First-principles data

compound, symmetry, system, measured, theory, remark, result
Zn2AsBr, "P3m1, trigonal", -, -, DFT-LDA, -, volume 24 Å³ per atom
delafossite CuAlO2, R-3m, -, -, GW (G₀W₀@PBE), -, calculated direct band gap 1.944 eV
LaPd2Ga3, "P6/mmm, hexagonal", -, volume 18.29 Å³/atom (diffraction), r2SCAN meta-GGA, -, volume 18 Å³ per atom
Ge3N4, "P31c, trigonal", -, -, r2SCAN meta-GGA, -, calculated energy gap 2.7 eV
In4Al2P3Sb3, Cm, +1.5% biaxial strain in the (001) plane, -, DFT (PBEsol), -, lattice parameter a 18.93 Å; cell length b 4.373 Å; lattice parameter c 8.462 Å; density 4.736 g/cm^3; mean nearest-neighbour (NN) spacing 2.577 Å; d_min(In–first shell) 2.561 Å
Li2PbNP, "P4/mmm, tetragonal", keeping the Li2PbNAs lattice, -, DFT (PBE), -, K0 50 GPa
Al3PAs2, "P3m1, trigonal", -, -, GFN1-xTB (tight binding), without LO-TO splitting, ω_max(Γ) 408 cm⁻¹
CdMnTe2, Cm, +2.25% shear strain between [100] and [010], -, vdW-DF2, -, net magnetic moment μ 0.0 Bohr magnetons per atom
SrMg3, P63/mmc, +2.25% biaxial strain in the (0001) plane, -, r2SCAN meta-GGA, -, average DOS within approximately ±0.2 eV of the Fermi level 0.632 states/eV per atom; mean biaxial stress (tension positive) 0.877 GPa
SrCaTiSnO6, I-4, "-1.5% biaxial strain in the (100) plane, other dimensions held", -, DFT (PBE), -, total energy per atom referenced to zero strain 7.560 meV/atom; mean biaxial stress (tension positive) -6.305 GPa
AgCoO2, "P4/mmm, tetragonal", at a pressure of 8 GPa, -, DFT (PBE), not the ground state, lattice parameter a 3.072 Å; lattice parameter c 4.588 Å; density 7.625 g/cm^3; mean nearest-neighbour (NN) spacing 2.172 Å; d_min(Ag–first shell) 2.172 Å; first-shell Ag bond distance (max.) 2.294 Å
Si5C3Ge2, "Imm2, orthorhombic", -, -, r2SCAN meta-GGA, -, average DOS within approximately ±0.2 eV of the Fermi level 0.164 states/eV per atom
Sc5InN6, C2/m, +0.5% biaxial strain in the (001) plane, -, DFT (PBE), -, volume 12 Å³ per atom
LiTaF3, "P63/mmc, hexagonal", "ε_[1-100] = -0.8%, uniaxial", -, DFT (PBEsol), -, lattice parameter a 5.448 Å; lattice parameter c 6.604 Å; density 4.756 g/cm^3; mean nearest-neighbour (NN) spacing 1.874 Å; d_min(Li–first shell) 1.809 Å; first-shell Li bond distance (max.) 1.811 Å
rock-salt HfC, -, -, -, DFT (PBEsol), without LO-TO splitting, ω_max(Γ) 452 cm⁻¹
MoMnCdAl9, "P-6m2, hexagonal", -, -, DFT (PBE), -, net magnetic moment μ 0.1 Bohr magnetons per atom
ZrSSe, "P-3m1, trigonal", -, -, optB88-vdW, -, volume 24 Å³ per atom
ordered Si0.5Ge0.5, "P-6m2, hexagonal", -, -, DFT (PBEsol), -, volume 21 Å³ per atom
MgCd3Zn2O6, P3m1, -, -, HSEsol, -, calculated energy gap 0.8 eV
BiSb5Se3Te6, -, "free-standing 2D crystal, uniaxially strained by +1.5% along a shortest lattice vector, transverse dimensions unchanged", -, DFT (PBEsol), -, IP 5.1 eV
TiMoAl, P3m1, -, -, DFT (PBE), -, density 5.829 g/cm^3; mean nearest-neighbour (NN) spacing 2.795 Å; lattice parameter a 2.825 Å; lattice parameter c 7.040 Å; average distance from the Mo site to its 12 nearest neighbors 2.838 Å
ordered Hg0.25Zn0.75S, "P3m1, trigonal", -, -, PBE+D3(BJ), -, effective mass of electrons 0.13 m₀
H2MnFeO4, Pmc21, -0.5% uniaxial strain along [010], -, r2SCAN meta-GGA, -, net magnetic moment μ 0.1 Bohr magnetons per atom
FeCoB, "Amm2, orthorhombic", "ε = +3% along [100], all other strain components zero", -, PET-OMat-S (machine-learned potential), -, total energy per atom referenced to zero strain 9.542 meV/atom; longitudinal stress in uniaxial tension (+) or compression (−) 11.02 GPa
YCd3, "Fm-3m, cubic", -, -, SevenNet-0 (machine-learned potential), -, min. optical phonon freq. at Γ (imag. as negative) 73.66 cm⁻¹
wurtzite AlSb, -, -, "AlSb (zincblende, F-43m): shear modulus 31.1 GPa (isotropic polycrystal average), Young's modulus 79.4 GPa (isotropic polycrystal average)", PW91, -, Voigt–Reuss–Hill shear modulus 28.54 GPa; aggregate Young's modulus Y (VRH) 71.97 GPa; C11 91.94 GPa; C12 33.69 GPa; C13 23.37 GPa
NiTi2P2O10, "P21/c, monoclinic", -, -, PBE+U, -, largest atomic spin magnetic moment 1.800 μ_B
Pt4S4Se3Te, "P3m1, trigonal", -, -, PBE+D3(BJ), -, calculated energy gap 0.0 eV
In3AsSb2, "Imm2, orthorhombic", "biaxial ε∥ = +0.75%, (001) plane", -, DFT (PBEsol), without LO-TO splitting, ω_max(Γ) 206 cm⁻¹
Ga4TeSeS2, "P3m1, trigonal", -, -, PBE+D3(BJ), doubtful, density 4.694 g/cm^3
NbMoRu6, "P4/mmm, tetragonal", "biaxial ε∥ = +2%, (001) plane", -, DFT (PBE), -, volume 15 Å³ per atom
Mo2FeB2, "P4/mbm, tetragonal", "ε_[100] = -1%, uniaxial", -, DFT (PBEsol), -, net magnetic moment μ 0.3 Bohr magnetons per atom